LiZnPO4 (R3): theory against experiment

Volume. Calculations give 11.51 Å³/atom with r²SCAN+rVV10 and 11.64 Å³/atom with DFT (r2SCAN). Experiment gives 11.61 Å³/atom (293 K, diffraction).